Calculated properties

Formula & Symmetry & Case & Method & Remark & Result & experiment \\
\hline
Mg5S3SeTe & Imm2 & - & HSE & - & computed band-gap energy 2.53 eV & - \\
YAgS2 & P-421m & - & GGA-PBEsol & doubtful & mean high-frequency relative permittivity 8.257; isotropically averaged refractive index n(λ → ∞) 2.873 & - \\
ZrVNiSi$_{3}$ & Amm2, no. 38 & - & HSE & - & computed band-gap energy 0.00 eV & - \\
Ir2RhPt & I-4m2 & - & SevenNet-0 (machine-learned potential) & - & G$_{VRH}$ 63.44 GPa; Hill Young's modulus E$_{H}$ 176.7 GPa; C11 317.1 GPa; C12 252.3 GPa; C13 252.7 GPa; C33 325.3 GPa & - \\
ZrCo$_{3}$B & Pm$\bar{3}$m, no. 221 & - & HSE12s & - & density of states within about 0.2 eV of the Fermi energy 0.094 states/eV per atom; G$_{VRH}$ 109.1 GPa; Hill Young's modulus E$_{H}$ 285.4 GPa; C11 455.5 GPa; C12 143.4 GPa; C44 85.63 GPa & - \\
calcium peroxide (CaO$_{2}$) & Cmcm, no. 63 & under biaxial strain of +1.5% in the (001) plane & HSEsol & - & computed smallest valence-to-conduction band gap at the same k-point 4.853 eV & - \\
SeOF2 & Pca21 & at 4 GPa & PET-OMAD-S+D3(BJ) (machine-learned potential) & - & frequency of the lowest Γ-point optical mode (negative values denote imaginary frequencies) 45.13 cm^-1 & - \\
Mg$_{3}$Hf$_{2}$Ru & P4/mmm, no. 123 & - & LDA & - & ΔH$_{f}$ -0.16 eV atom⁻¹ & - \\
Ge$_{3}$Se$_{4}$O$_{2}$ & P1, no. 1 & under biaxial strain of +2.4% in the (010) plane & evGW0@PBEsol & - & computed smallest valence-to-conduction band gap at the same k-point 2.638 eV & - \\
VPtGa & P6$_{3}$/mmc, no. 194 & - & HSE & not the ground state; doubtful & frequency of the lowest Γ-point optical mode (negative values denote imaginary frequencies) 74.49 cm^-1 & - \\
ordered SnS$_{1.5}$Te$_{0.5}$ & C2/m, no. 12 & - & optB88-vdW & - & computed band-gap energy 0.44 eV & - \\
In2GaAlP4 & Cm & -2.4% biaxial strain in the (100) plane & GGA-PBEsol & - & energy difference ΔE with respect to the unstrained lattice 13.38 meV/atom; avg. in-plane stress (+ = tension) -4.042 GPa & - \\
ordered Hg$_{0.4}$Zn$_{0.6}$S$_{0.6}$Te$_{0.4}$ & R3m, no. 160 & - & GGA-PBEsol & - & volume 24.9 A^3/atom & - \\
HfTaN$_{2}$ & P6$_{3}$/mmc, no. 194 & - & PBEsol+SOC & doubtful & density of states within about 0.2 eV of the Fermi energy 0.425 states/eV per atom & - \\
CaScCu$_{2}$Al$_{2}$ & P$\bar{3}$m1, no. 164 & - & HSE & - & computed band-gap energy 0.00 eV & - \\
YGe$_{3}$ & Cmcm, no. 63 & under biaxial strain of +2.4% in the (010) plane & GGA-PBEsol & - & longest Y–X distance (X = first-shell neighbor) 3.211 Å; perpendicular strain ε$_{⊥}$ along the (010) normal -1.608 % & - \\
chalcopyrite copper gallium diselenide & I$\bar{4}$2d, no. 122 & under biaxial strain of +0.5% in the (100) plane & r²SCAN & - & volume 21.9 A^3/atom & unstrained CuGaSe2 (I-42d): volume = 21.76 Å³/atom (293 K, diffraction) \\
Hf$_{2}$FePd$_{9}$ & P$\bar{3}$m1, no. 164 & - & GGA-PBEsol & not the ground state & volume 15.0 A^3/atom & - \\
ordered Al$_{0.4}$Ga$_{0.6}$Sb$_{0.4}$As$_{0.6}$ & Cm, no. 8 & - & PET-OMAD-S (machine-learned potential) & - & G$_{VRH}$ 33.49 GPa; Hill Young's modulus E$_{H}$ 84.20 GPa; maximum zone-centre vibrational frequency of the computational cell 343.5 cm^-1; ΔH$_{mix}$ relative to Al$_{5}$Sb$_{2}$As$_{3}$ (Cm) and Ga$_{5}$Sb$_{2}$As$_{3}$ (Cm) -5.726 meV/atom; Poisson's ratio (Voigt–Reuss–Hill average) 0.257; estimated Vickers hardness (empirical correlation) 5.057 GPa & - \\
Heusler Co$_{2}$MnGa & - & [111] axis strained by +4.5%, remaining dimensions unchanged & LDA & - & net magnetic moment μ 1.01 μB/atom & unstrained Co2MnGa (Fm-3m): saturation moment per atom = 1.02 μB \\
Ga2Al3N3P2 & R3m & - & PET-OMAD-S (machine-learned potential) & without LO-TO splitting & maximum zone-center phonon frequency (no LO-TO splitting) 708 cm^-1 & - \\
MgAg$_{2}$SnS$_{4}$ & I$\bar{4}$, no. 82 & - & PET-OMat-S (machine-learned potential) & - & bulk modulus 51 GPa & - \\
ordered Y$_{3}$Al$_{0.5}$Ga$_{0.5}$Se$_{2}$ & C2/m, no. 12 & +1.5% biaxial strain parallel to (001), zero out-of-plane strain & LDA & - & computed band-gap energy 0.00 eV & - \\
TiCu & Pmma & - & HSE & - & density of states within about 0.2 eV of the Fermi energy 0.565 states/eV per atom; degree of spin polarisation around E$_{F}$ -18.78 %; largest local spin magnetic moment μ$_{spin}$ 0.917 Bohr magnetons & - \\